Calculations on orthorhombic Ga3AlSb3As in No. 38 (+1.2% (001) biaxial strain) with CHGNet 0.3.0 (machine-learned potential) yield a strain energy of 0.793 meV/atom and a mean in-plane normal stress in the tension-positive convention of 0.392 GPa.
Calculations on Cd2Zn3S3Se2 in R3m (-1.5% uniaxial strain along [0001]) with mBJ yield a calculated lowest direct bandgap of 2.797 eV.
Calculations on hexagonal Mg4Ga2O7 in No. 194 (16 GPa) with PBE0@PBE yield a calculated band gap E_g of 5.4 eV.
Calculations on tetragonal Cd5Se4Te in No. 119 with DFT (PBEsol) yield a Debye temperature from elastic wave velocities of 175.8 K.
With PET-MAD-S 1.6 (machine-learned potential), we obtain for a two-dimensional crystal of Sb2Te3 (biaxially strained in plane by -0.5%) (remark: without LO-TO splitting) a highest-frequency Γ mode without LO–TO splitting of 181 1/cm.
With GW (G₀W₀@PBE), we obtain for monoclinic Ga4PAsSb2 in No. 8 (remark: doubtful: the step to a band edge, which was taken from another method's bands, may not hold here) a calculated band gap E_g of 0.9 eV.
In the lab, ZrN (Fm-3m) shows a volume of 11.99 Å³/atom (diffraction). With r2SCAN+rVV10, we obtain for rock-salt ZrN in Fm-3m an atomic volume of 12 Å3/atom.
With PBE+D3(BJ), we obtain for trigonal In3GaTe2Se2 in No. 156 a compression modulus of 26 GPa.